Calculated properties

SevenNet-l3i5 (machine-learned potential) predicts that Mo2NiB2 in Immm has a mean atomic volume of 10.4 Å³ per atom. Measurements on it find a volume of 10.23 Å³/atom (diffraction).